First-principles data

DFT (r2SCAN) predicts that Sr₂TeF₂ (No. 139) (300 K) has a phonon thermal conductivity (κph) of 4.0 W/m·K, an isotopically pure κph of 4.1 W/m·K, a κL at 100 nm grain size of 3.0 W/m·K, a lattice thermal diffusivity αL of 2.4 mm²/s, a constant-volume heat capacity of 1.70 MJ/(m³ K) and a heat-capacity-weighted anharmonic linewidth-to-frequency ratio in percent of 2.0.
DFT (r2SCAN) gives AlBaSi₄O₃N₅ (No. 36) (remark: without LO-TO splitting) a highest-frequency Γ mode without LO–TO splitting of 1168 1/cm.
DFT (r2SCAN) predicts that Ca₄GdO(BO₃)₃ (GdCOB) (No. 8) has a mean atomic volume of 12.5 Å³/atom. In the lab, it shows a volume of 12.49 Å³/atom (diffraction).
DFT (r2SCAN) gives ZnLuPO (No. 166) a 1D u_rms(Lu) at 298 K of 0.069 angstrom, a 1D u_rms(Zn) at 298 K of 0.092 angstrom, a 1D u_rms(P) at 298 K of 0.077 angstrom and a 1D u_rms(O) at 298 K of 0.078 angstrom.
DFT (r2SCAN) gives Mg₂CaF₆ (No. 12) (600 K) a median heat-carrier MFP of 5.5 nm, a median heat-carrier speed of 3.0 km s⁻¹ and a median phonon lifetime (heat-carrying modes) of 1.6 ps.
DFT (r2SCAN) predicts that Ca2MgWO6 (P21/c) has a strongest infrared line wavenumber of 607 1/cm, an absolute infrared intensity of the most intense band of 951 km/mol, a total IR intensity of 9891 km/mol and a highest polar longitudinal optical phonon frequency of 773 1/cm.
HSE06+SOC gives holes in sodium cyanide phase III a peak τ-scaled power factor σS²/τ at room temperature of 12 ×10¹⁰ W/(m K² s), a peak τ-scaled power factor σS²/τ at 600 K of 27 ×10¹⁰ W/(m K² s) and a peak τ-scaled power factor σS²/τ at 900 K of 38 ×10¹⁰ W/(m K² s).
DFT (r2SCAN) gives niobium tin carbide MAX phase (No. 194) a vibrational free energy at 50 K of 49 meV atom⁻¹, a vibrational free energy at 100 K of 46 meV atom⁻¹, a vibrational free energy at 200 K of 32 meV atom⁻¹, a vibrational free energy at 298 K of 9 meV atom⁻¹, a vibrational free energy at 600 K of -101 meV atom⁻¹ and a vibrational free energy at 1000 K of -305 meV atom⁻¹.
HSE06+SOC gives holes in AgSnSeF (P4/nmm) a Seebeck coefficient (1e+18 cm⁻³ doping, 600 K) of 702 uV/K, a Seebeck coefficient (1e+19 cm⁻³ doping, 600 K) of 504 uV/K, a Seebeck coefficient (1e+20 cm⁻³ doping, 600 K) of 305 uV/K and a Seebeck coefficient (1e+21 cm⁻³ doping, 600 K) of 111 uV/K.
HSE06+SOC gives holes in Ge₄SeS₃ (No. 2) a Seebeck coefficient (1e+18 cm⁻³ doping, 900 K) of 707 uV/K, a Seebeck coefficient (1e+19 cm⁻³ doping, 900 K) of 510 uV/K, a Seebeck coefficient (1e+20 cm⁻³ doping, 900 K) of 316 uV/K and a Seebeck coefficient (1e+21 cm⁻³ doping, 900 K) of 142 uV/K.
DFT (r2SCAN) predicts that AlRbAs₂O₇ (No. 2) has a high-frequency dielectric constant ε∞ of 2.79, an ionic dielectric constant of 5.19, an optical refractive index of 1.67, a birefringence magnitude of 0.049, a sub-bandgap reflectance of 0.063 and an αel of 13.7 Å³ per formula unit.
DFT (r2SCAN) gives Y₆BaSi₃B₆O₂₄F₂ (No. 156) (remark: signs depend on the cell's orientation) a linear electrooptic coefficient r33 (ionic term) of -2.39 pm/V, a linear electrooptic coefficient r51 (ionic term) of 0.70 pm/V, a linear electrooptic coefficient r13 (ionic term) of 0.42 pm/V and a linear electrooptic coefficient r22 (ionic term) of 0.04 pm/V.